With DFT-PBE, we obtain for a substitutional tantalum impurity at the tungsten site (site 2 of 2) in ordered W0.5Mo0.5Si2 (P2, #3) (1 out of 6) (remark: doubtful: it includes the strain energy of another functional's geometry) a substitution energy of -0.66 eV. With DFT-PBEsol, we obtain for a neutral vacancy on the zinc sublattice in zinc gallium oxide spinel (28 atoms per supercell) a net spin magnetic moment per cell of 1.999 μ_B and a maximum site-projected spin moment of 0.362 μ_B. With DFT-PBEsol, we obtain for cobalt(II) metavanadate (C2/m, #12) a calculated energy separation between the highest filled and lowest empty states of 0.000 eV. Measurements on Mg0.5Zn0.5O (alloy) find a band gap of 4.5 eV (film, metastable solid solution). With AM05, we obtain for a neutral vacancy on the oxygen sublattice in ordered Mg0.5Zn0.5O (R-3m, #166) (28 atoms per supercell) a calculated largest eigenvalue gap in the neighborhood of the Fermi level of 2.385 eV and a calculated energy separation between the highest filled and lowest empty states of 2.385 eV. With DFT-r2SCAN, we obtain for Ni2FePt (P4/mmm, #123) (remark: doubtful: it includes the strain energy of another functional's geometry) a mixing energy relative to NiFe and NiPt in the P4/mmm structure of -125.4 meV/atom. Calculations on the (11-20) surface of Au3AgIn (P3m1) (9.2 Å film) with DFT-PBE yield a workfunction of 4.62 eV. With PET-OMAD-S (machine-learned potential), we obtain for Al4P2S3 (P-6m2, #187) a bulk modulus K of 85 GPa. With PBE+D3(BJ), we obtain for a 2D sheet of In6Se3Te2S (Cm, #8) (1-layer slab) (remark: doubtful) an ionization potential of 5.71 eV. With HSEsol, we obtain for a substitutional bismuth impurity at the hafnium site (4-fold site) in trihafnium tetranitride (I41/amd, #141) (1 out of 12) (remark: doubtful) a net spin magnetic moment per cell of 0.500 μ_B and a maximum site-projected spin moment of 0.066 μ_B. With DFT-r2SCAN, we obtain for Ta2HfNbCo6Ga2 (P3m1, #156) (remark: doubtful: it includes the strain energy of another functional's geometry) a mixing energy relative to TaNbCo3Ga and TaHfCo3Ga in the P-6m2 structure of 2.734 meV/atom. With DFT-r2SCAN, we obtain for a neutral C vacancy in dolomite CaMgC2O6 (R-3) (40-atom cell, from the pure elements) (remark: doubtful: it includes the strain energy of another functional's geometry) a formation energy of 10.37 eV. Calculations on the (11-20) surface of ordered PbSe0.5Te0.5 (R-3m, #166) (thickness t = 6.7 Å) with DFT-PBEsol yield a γ_surf of 0.54 J m⁻². With DFT-PBEsol, we obtain for the (10-10) surface of ZrTaC2 (R-3m) (3.7 Å film) a workfunction of 3.25 eV. Calculations on the (11-20) surface of MgSnBi2 (R3m, #160) (thickness t = 9.7 Å) with DFT-PBE yield a γ_surf of 0.29 J m⁻². With DFT-r2SCAN, we obtain for Pt9AuHg2P2 (Cmmm, #65) (middle pair) a D(E) averaged from about 0.4 eV below to about 0.4 eV above EF of 0.316 states/eV per atom and an energy of the pair relative to the two isolated defects of 0.027 eV. With DFT-HSE06, we obtain for a neutral vacancy on the selenium sublattice (3-fold site) in Nb4VSe8 (P63/mmc, #194) (26 atoms per supercell) a net spin magnetic moment per cell of 4.838 μ_B and a maximum site-projected spin moment of 1.885 μ_B. Calculations on KMgZn3AsO3 (Amm2, #38) with WC yield a me* of 0.08 mₑ. With PET-OMAD-S (machine-learned potential), we obtain for the (110) surface of RhPtAl2 (P4/mmm) (11.0 Å film) a γ_surf of 1.29 J m⁻². In the lab, BN (hexagonal (layered), P63/mmc) shows a smallest direct gap of 6.42 eV (film, 300 K, photocurrent excitation spectroscopy). With DFT-PBEsol, we obtain for a 2D sheet of r-boron nitride (R3m, #160) (3L) a calculated direct band gap of 4.270 eV. Calculations on Ga4Al3N4P3 (Cm, #8) with PET-MAD-S 1.6+D3(BJ) (machine-learned potential) yield a Hill-averaged shear modulus GH of 78.33 GPa, an isotropic Young's modulus in the Voigt–Reuss–Hill (VRH) scheme of 197.3 GPa, a ν_VRH of 0.259 and an empirically predicted hardness HV of 11.83 GPa. Calculations on In3Ga2As3Sb2 (R3m, #160) with PET-OMat-S+D3(BJ) (machine-learned potential) yield a bulk modulus K of 51 GPa. Calculations on YRe2GeC (Cmcm) with optB88-vdW yield a calculated band-gap energy of 0.00 eV. Calculations on a 2D sheet of ordered W0.5Mo0.5Se2 (Pmma, #51) (1-layer slab) with DFT-PBE yield an electron affinity of 3.62 eV. Calculations on Ge substituting for Al in AgAlTe2 (I-42d) (1 in 10) with DFT-r2SCAN yield a substitution energy of 1.97 eV.